Simulation summary

According to DFT (PBEsol), Co2AgCu intermetallic (space group Cm) has a density of states within about 0.4 eV of the Fermi energy of 0.697 states/eV per atom, a spin polarization around the Fermi energy of -54.17 % and a largest on-site spin moment of 1.697 Bohr magnetons. At the r2SCAN meta-GGA level, AgAuAl intermetallic (space group Fmm2) shows an atomic volume of 16.5 Å3/atom. According to HSE06 hybrid DFT, the (100) facet of As1 Ba1 Ca1 Cd1 P1 (space group Cmc2_1) (4.4 Å film) has a calculated lowest direct bandgap of 1.292 eV. At the DFT (PBEsol) level, CeNiAs (cerium nickel arsenide) (space group P-6m2) shows an a of 4.057 angstrom and a c of 3.882 angstrom. According to HISS, the (10-10) facet of Ir2Rh intermetallic (space group P-3m1) (9.3 Å film) has a calculated band gap Eg of 0.00 eV. At the DFT (PBEsol) level, Ba_Rb in Rb2LiAlH6 (rubidium lithium aluminum hydride) (space group Fm-3m) (1 in 8) (remark: doubtful) shows a net magnetic moment of the simulation cell (spin only) of 0.443 Bohr magnetons and a largest on-site spin moment of 0.009 Bohr magnetons. At the HSE06 hybrid DFT level, PbSeO4 (space group P21/c) shows an a of 7.021 angstrom, a b-axis length of 7.477 angstrom and a c of 8.803 angstrom. In experiments on it, b = 7.407 Å (single crystal, single-crystal X-ray diffraction, on the paper's own axes). At the DFT (PBEsol) level, FeIr3Zn2 intermetallic (space group Cmmm) shows a bulk modulus B of 248 GPa. At the r2SCAN meta-GGA level, V_Sc (q = 0) in Sc4Ru3In intermetallic (space group P4/mmm) (32-atom cell) shows a density of states within about 0.4 eV of the Fermi energy of 0.552 states/eV per atom. At the r2SCAN meta-GGA level, alpha-RbN3 (space group I4/mcm) shows a bulk modulus B of 23 GPa. As measured, it has a bulk modulus of 18.4 GPa (295 K, in-situ high-pressure X-ray diffraction). According to r2SCAN+SOC, a neutral Cd vacancy (next to 1 S and 3 Se) in Cd2Hg2SSe3 (space group Pm) (32-atom cell, from the pure elements) (remark: doubtful: it includes the strain energy of another functional's geometry) has a formation energy E_f of 3.46 eV. According to DFT (PBEsol), the (11-20) surface of Co2BiO6 (space group P-31m) (7.3 Å film) has a density of states within about 0.2 eV of the Fermi energy of 0.695 states/eV per atom, a spin polarization around the Fermi energy of -31.63 % and a largest on-site spin moment of 1.248 Bohr magnetons. At the rSCAN level, V_Ir (q = 0) in YTiIr2Al intermetallic (space group I-4m2) (25-atom cell, from the pure elements) (remark: doubtful: it includes the strain energy of another functional's geometry) shows a formation energy E_f of 3.17 eV. According to HSEsol, La substituting for Sr in Sr2WAgO6 (space group C2/m) (1 in 6) (remark: doubtful: the cells may differ in a second way, such as a distortion that only some of them made, so their differences needn't come from the stated change) has a density of states within about 0.4 eV of the Fermi energy of 0.006 states/eV per atom. At the r2SCAN meta-GGA level, P_C in C1 Mo4 N4 Ta1 (space group P3m1) (1 in 4) shows a density of states within about 0.4 eV of the Fermi energy of 0.412 states/eV per atom. At the optB88-vdW level, the (001) facet of Sr2Au intermetallic (space group Pnnm) (4.5 Å film) (remark: doubtful: it includes the strain energy of another functional's geometry) shows an E_surf of 0.61 J/m2.